{"formula": "Cl4 Cs2 O2 U1", "sg": "C2/m, #12", "xc": "DFT-r2SCAN", "V/N [Å3/atom]": 29.7, "experiment": "volume 28.39 Å³/atom (20 K, diffraction)"}
{"formula": "Cl6 Fe1 Mn2", "sg": "P2₁2₁2, #18", "xc": "r2SCAN+U+rVV10", "V/N [Å3/atom]": 21.6}
{"formula": "As2 K1 Te1", "sg": "C2/m, #12", "xc": "r2SCAN+rVV10", "V/N [Å3/atom]": 31.9}
{"formula": "Br1 Lu1 O4 Y2", "sg": "P4/mmm, #123", "xc": "DFT-HSE06", "V/N [Å3/atom]": 17.0}
{"formula": "H3 Zr1", "sg": "Pm-3n, #223", "xc": "DFT-PBEsol", "V/N [Å3/atom]": 7.0}
{"formula": "Eu2 H6 Os1", "sg": "I4/mmm, #139", "xc": "DFT-r2SCAN", "V/N [Å3/atom]": 13.4}
{"formula": "double perovskite Sr₂CuIrO₆", "xc": "DFT-r2SCAN", "V/N [Å3/atom]": 12.3}
{"formula": "Be1 F5 Tl3", "sg": "Fm-3m, #225", "xc": "r2SCAN+rVV10", "V/N [Å3/atom]": 18.2}